Computed values

Measurements on GeO2 (rutile, P42/mnm) find a band gap of 4.68 eV (10 K, optical absorption). GGA-PBEsol predicts that GeO2 (I4/m) has a calculated band gap of 2.89 eV.
As measured, CH6BF4N3 (R3m) at ambient pressure has an optical gap of 6.42 eV (UV transmission cut-off edge). PBEsol+D3(BJ) predicts that rhombohedral CH6BF4N3 (R3m, #160) (at 3 GPa) has a calculated band gap of 5.27 eV.